When AgLiSb2Sr2 (P-6m2) is calculated with MACE-MPA-0 (machine-learned potential), the lowest ω_opt(Γ) (< 0 if imaginary) is 25.20 cm-1.

We ran LDA+SOC on AuSn2 (R-3m) and found that its volume per atom is 24.0 Å³/atom. Experimentally, AuSn2 (Pbca) has a volume of 23.72 Å³/atom (diffraction).

We ran r²SCAN on Cs2SnZn2Te4 (C2/m) and found that its enthalpy of formation is -0.77 eV/atom.

When AlMo (Fd-3m) is calculated with PET-OMAD-S (machine-learned potential), the compression modulus is 189 GPa.